DFT results

Sc3Mn2Pd (P4/mmm, tetragonal), constrained to the Ti3Mn2Pd lattice | OFR2 | density of electronic states g(E) within roughly 0.2 eV on either side of the Fermi level: 0.903 states/eV per atom | degree of spin polarisation around EF: -71.34 % | largest local spin magnetic moment μ_spin: 1.444 μ_B
La2AlGaO6 (R-3, rhombohedral) | QSGW | strong-absorption onset (α = 10 μm⁻¹): 7.412 eV | R at 589 nm: 10.63 % | n(589 nm): 1.968 | extinction coefficient at 589 nm: 0.000 | n(193 nm): 2.306 | extinction coefficient at 193 nm: 0.000
C10Br8 (P21/c) | r2SCAN+D3(BJ) | volume per atom: 21.4 Å³/atom; vs experimental value: C10Br8 (Pbcn): volume 20.44 Å³/atom (100 K, diffraction)
MoSnS2Se2 (C2/m, monoclinic), constrained to the HfSnS2Se2 lattice | HSE06 | density of electronic states g(E) within roughly 0.2 eV on either side of the Fermi level: 0.280 states/eV per atom
Mg3NbAu4 (P4/mmm, tetragonal) | HISS+SOC | density of electronic states g(E) within roughly 0.2 eV on either side of the Fermi level: 0.336 states/eV per atom
Cu3BiTe4 (C2/m, monoclinic) | PET-OMat-S (machine-learned potential) | formation energy: -0.01 eV/atom
TiZr2C2 (Immm), +2% biaxial strain in the (001) plane | MS1 | density of electronic states g(E) within roughly 0.2 eV on either side of the Fermi level: 0.508 states/eV per atom
Ti4MoWNi2 (P4/mmm) | HSE06 | volume per atom: 14.6 Å³/atom
NiCuAl4 (C2/m) | r2SCAN | density of electronic states g(E) within roughly 0.2 eV on either side of the Fermi level: 0.398 states/eV per atom
SrCuMnGe2 (I-4m2, tetragonal), uniaxial strain ∥ [001]: +3% | LDA | magnetic moment per atom: 0.53 μB per atom
NbWCoCu (Pmm2, orthorhombic) | LDA | formation energy: 0.09 eV/atom
LuGa2Al4P7 (Imm2, orthorhombic) | HSE06 | calculated min. direct gap: 1.984 eV
Cs2Li2RhO4 (Immm, orthorhombic), +2% isotropic strain within the (001) plane | r2SCAN | magnetic moment per atom: 0.11 μB per atom
α-CsPbCl3, (001) biaxial strain, ε∥ = -3%, ε⊥ = 0 | MACE-MPA-0 (machine-learned potential) (remark: without LO-TO splitting) | top zone-centre optical mode: 157 cm^-1
CsAg3F6 (Cmmm, orthorhombic) | SOGGA | density of electronic states g(E) within roughly 0.2 eV on either side of the Fermi level: 0.395 states/eV per atom
RbPrSe2 (R-3m, rhombohedral), under 2 GPa | HSE06 | largest local spin magnetic moment μ_spin: 1.982 μ_B